First-principles data

## Cu3N (space group Pm-3m)
HSE06 hybrid DFT results
remark: without LO-TO splitting
highest phonon wavenumber at q = 0 (without LO–TO splitting): 662 cm^-1
expt.: Cu3N (cubic anti-ReO3, Pm-3m): highest zone-centre phonon = 629.1 cm⁻¹ (film, FTIR reflectivity and transmissivity)

## YZnGa (space group P6₃mc), at 12 gigapascals
DFT (PBEsol) results
remark: without LO-TO splitting
highest phonon wavenumber at q = 0 (without LO–TO splitting): 259 cm^-1

## Pd₂Cu₂Sn (space group I4mm)
HSE06 hybrid DFT results
remark: without LO-TO splitting
highest phonon wavenumber at q = 0 (without LO–TO splitting): 182 cm^-1

## HfRhNiCu (space group Pmmm)
PET-OMat-S (machine-learned potential) results
remark: without LO-TO splitting
highest phonon wavenumber at q = 0 (without LO–TO splitting): 230 cm^-1

## Zn₅S₂SeTe₂ (space group Cm), (001) biaxial strain, ε = -2%
DFT (PBEsol) results
remark: without LO-TO splitting
highest phonon wavenumber at q = 0 (without LO–TO splitting): 314 cm^-1

## 8H-ZnS (space group P6₃mc), (101̄0) biaxial strain, ε = -1.2%
HISS results
remark: without LO-TO splitting
highest phonon wavenumber at q = 0 (without LO–TO splitting): 362 cm^-1
expt.: unstrained ZnS (F-43m): highest zone-centre phonon = 276.9 cm⁻¹ (inelastic neutron scattering at room temperature)

## Ca₄Ta₂O₉ (space group P6₃/m)
r2SCAN meta-GGA results
remark: without LO-TO splitting
highest phonon wavenumber at q = 0 (without LO–TO splitting): 822 cm^-1

## Na₂RaSiS₄ (space group I4̄2m)
DFT (PBEsol) results
remark: without LO-TO splitting
highest phonon wavenumber at q = 0 (without LO–TO splitting): 497 cm^-1

## SrPb3Se4 (space group Cmmm)
DFT (PBEsol) results
remark: without LO-TO splitting
highest phonon wavenumber at q = 0 (without LO–TO splitting): 149 cm^-1

## Zn₄SSeTe₂ (space group R3m)
PET-OMat-S (machine-learned potential) results
remark: without LO-TO splitting
highest phonon wavenumber at q = 0 (without LO–TO splitting): 287 cm^-1

## CaCu₂O₄ (space group Pmna)
DFT (PBEsol) results
remark: without LO-TO splitting
highest phonon wavenumber at q = 0 (without LO–TO splitting): 693 cm^-1

## K₂AlTlTe₄ (space group I4̄2m)
r2SCAN meta-GGA results
remark: without LO-TO splitting
highest phonon wavenumber at q = 0 (without LO–TO splitting): 294 cm^-1